Simulation summary

* LaScOSe2 (P4/nmm): revPBE0 calculated minimum direct band gap 1.569 eV, median optical excitation energy 6.612 eV
* GaKPbS4 (I-4, No. 82): r²SCAN orientationally averaged effective hole mass (harmonic average) 1.333 m_e, Hill shear modulus 9.25 GPa, Young's modulus E in the Hill approximation 23.80 GPa, second-order elastic constant C11 40.75 GPa, second-order elastic constant C12 10.77 GPa
* AuO2Sr (Cmmm, No. 65): MACE-MPA-0 (machine-learned potential) lowest q = 0 optical phonon frequency ν_opt (minus sign if imaginary) 39.44 cm-1
* Co2Ta (Fd-3m, No. 227), 3 GPa: rev-vdW-DF2 DOS near E_F (about ±0.2 eV) 1.481 states/eV per atom, spin polarisation in the vicinity of the Fermi level -6.59 %, largest single-site spin moment (m_max) 0.151 μ_B
* NiPdSn2 (P4mm, No. 99), +1.5% biaxial strain parallel to (001): PET-OMat-S (machine-learned potential) E_strained − E_unstrained 3.579 meV atom⁻¹, average in-plane normal stress (+ tensile, − compressive) 2.065 GPa
* TiNi3 (I4/mmm): TPSS (remark: doubtful: it includes the strain energy of another functional's geometry) ΔE_f -0.4 eV/atom [experimental value: TiNi3 (P63/mmc): formation enthalpy = -140.3 kJ/mol]
* CoNi2RhRu2 (Cm, No. 8), 16 GPa: PBEsol DOS near E_F (about ±0.4 eV) 1.366 states/eV per atom, spin polarisation in the vicinity of the Fermi level -5.92 %, largest single-site spin moment (m_max) 1.173 μ_B
* BrCrS (Pmmn, No. 59): v2-sregTM net magnetic moment μ 1.0 μ_B/atom [experimental value: saturation moment per atom = 0.9167 μB (orthorhombic layered van der Waals, single crystal, in a saturating field, magnetization)]
* Au4Cu4Ge (I4/mmm, No. 139): r²SCAN+SOC ΔE_f 0.1 eV/atom
* HfS2TaTe2 (P3m1, No. 156): HSE06 (remark: doubtful: it includes the strain energy of another functional's geometry) ΔE_f -1.0 eV/atom
* HgP2 (P6_3/mmc, No. 194), +2% biaxial strain parallel to (0001): HSE06+D3 a-axis lattice constant 3.312 Å, c 14.80 Å, density 6.203 g/cm3, avg. NN distance r_NN 2.608 Å, shortest Hg nearest-neighbour distance 3.312 Å, longest Hg bond length in the first coordination shell 3.643 Å
* ordered WS0.5Se1.5 (P3m1, No. 156): GFN1-xTB (tight binding) cell volume per atom 18 Å^3/atom
* Hf4NbS8Te2 (P3m1, No. 156), +2% axial strain along [11-20] at fixed cross-section: HSE06 DOS near E_F (about ±0.4 eV) 0.249 states/eV per atom
* CaAu2 (P6/mmm): WC (remark: doubtful: it includes the strain energy of another functional's geometry) ΔE_f -0.7 eV/atom
* ordered Cd0.6Hg0.4Se0.2Te0.8 (R3m, No. 160): r²SCAN (remark: doubtful: the gap is so narrow that the bands may be inverted) orientationally averaged effective hole mass (harmonic average) 0.064 m_e
* Al4Ba (I4/mmm, No. 139), -1.5% biaxial strain parallel to (001): PBEsol+D3 cell volume per atom 22 Å^3/atom
* ordered NbPtGe0.5Si0.5 (Pmc2_1, No. 26): PET-OMat-S (machine-learned potential) Hill shear modulus 78.39 GPa, Young's modulus E in the Hill approximation 208.5 GPa, polycrystalline Poisson's ratio ν (Hill average) 0.330, polycrystalline longitudinal elastic wave velocity v_l 5.113 km/s, isotropic aggregate V_S 2.578 km/s, Θ_D (elastic) 342.4 K
* Ca2MnI6 (P-31m), at 1 GPa: PBEsol+SOC net magnetic moment μ 0.6 μ_B/atom
* MgZn2SeTe2 (P3m1): r²SCAN density 4.829 g/cm3, avg. NN distance r_NN 2.602 Å, a-axis lattice constant 4.287 Å, c 10.57 Å, avg. NN distance at the Mg site (4 neighbors) 2.681 Å
* C6H4Te4 (P2_1/c, No. 14): HSE06+D3 calculated band gap E_g 1.0 eV
* Cd6S3SeTe2 (Cm, No. 8): Stillinger-Weber (force field) bulk modulus B 52 GPa
* Cu3NbSeTe3 (R3m, No. 160): r²SCAN ΔE_f -0.4 eV/atom
* AlOSc3 (Pm-3m, No. 221), +3% biaxial strain parallel to (111): MACE-MPA-0 (machine-learned potential) E_strained − E_unstrained 18.90 meV atom⁻¹, average in-plane normal stress (+ tensile, − compressive) 5.661 GPa
* Ag6Cu (R-3): PET-MAD-S 1.6 (machine-learned potential) Hill shear modulus 32.26 GPa, Young's modulus E in the Hill approximation 86.73 GPa, second-order elastic constant C11 150.3 GPa, second-order elastic constant C12 72.44 GPa, second-order elastic constant C13 58.51 GPa, second-order elastic constant C33 156.0 GPa
* NiIrSn8 (C222): PBEsol+DMFT largest screened d-shell local moment in the paramagnetic phase 0.026 μ_B, maximum instantaneous local moment of a d shell 0.967 μ_B, quasiparticle mass enhancement 1.032
* C10H2I2O2S2 (P2_1/c, No. 14), 1.5 GPa: HSE12 calculated band gap E_g 1.6 eV
* FeV15 (Cmmm, No. 65): PET-MAD-S 1.6 (machine-learned potential) cell volume per atom 13 Å^3/atom
* NaO12Sr4Ta3 (Im-3m, No. 229): r²SCAN ΔE_f -3.1 eV/atom
* ClGeH3 (Cmc2_1, No. 36), -1% biaxial strain parallel to (001): HSE06+D3 calculated minimum direct band gap 6.263 eV, E_strained − E_unstrained 0.026 meV atom⁻¹, average in-plane normal stress (+ tensile, − compressive) -0.121 GPa
* Ge6Se5Te (C2/m), +1% uniaxial strain along [010], other dimensions held: BEEF-vdW calculated band gap E_g 0.3 eV
* NbSn2S6 (C2/m), +3% uniaxial strain along [001], other dimensions held: HSE06+D3(BJ) calculated band gap E_g 0.0 eV
* Na2TlPSe4 (I-42m): HSE06 calculated minimum direct band gap 2.867 eV